Computed values

Task: estimate the HSE06 result for O<sub>F</sub> (next to 1 Co) in NaCoF<sub>4</sub> in Cmmm (O doping level: 6.25%) (remark: doubtful).
Answer: calculated largest energy gap near the Fermi level 3.103 eV

Q: What does r2SCAN+rVV10 give for beta-cristobalite SiO<sub>2</sub> in I-42d?
A: The calculated largest energy gap near the Fermi level is 6.380 eV and the calculated energy separation between the highest filled and lowest empty states is 6.380 eV.
Experiment gives SiO2 (phase not stated) a band gap of 9.0 eV (indirect).

Q: What does PBE give for Sn<sub>Al</sub> (next to 3 C and 2 O) in Al<sub>2</sub>CO in P-6m2 (substituted fraction x = 1/16)?
A: The calculated largest energy gap near the Fermi level is 1.273 eV and the calculated energy separation between the highest filled and lowest empty states is 0.000 eV.

Q: What does LDA give for In<sub>W</sub> (site 3 of 4) in W<sub>4</sub>S<sub>5</sub>Se<sub>3</sub> in Pm (In doping level: 12.5%) (remark: doubtful: the moment doesn't fit the electron count, so bands are partly filled on this k-mesh)?
A: The calculated largest energy gap near the Fermi level is 0.349 eV and the calculated energy separation between the highest filled and lowest empty states is 0.000 eV.

Task: estimate the PBEsol0 result for In<sub>5</sub>AlAs<sub>6</sub> in P3m1.
Answer: calculated largest energy gap near the Fermi level 1.223 eV and calculated energy separation between the highest filled and lowest empty states 1.223 eV

Q: What does HSE06 give for Si<sub>Al</sub> (site 2 of 2) in InAl<sub>2</sub>As<sub>3</sub> in P3m1 (substituted fraction x = 1/8)?
A: The calculated largest energy gap near the Fermi level is 0.729 eV and the calculated energy separation between the highest filled and lowest empty states is 0.000 eV.

Q: What does PBEsol give for neutral Vac<sub>Ga</sub> (site 5 of 5) in Ga<sub>5</sub>AlP<sub>6</sub> in Pm (supercell of 24 atoms)?
A: The calculated largest energy gap near the Fermi level is 1.211 eV and the calculated energy separation between the highest filled and lowest empty states is 0.000 eV.

Q: What does r2SCAN+rVV10 give for Ga<sub>2</sub>AlN<sub>3</sub> in Imm2?
A: The calculated largest energy gap near the Fermi level is 2.926 eV and the calculated energy separation between the highest filled and lowest empty states is 2.926 eV.
In experiments on Ga2AlN3 (alloy, P63mc), the band gap is 4.09 eV (film, photoluminescence peak).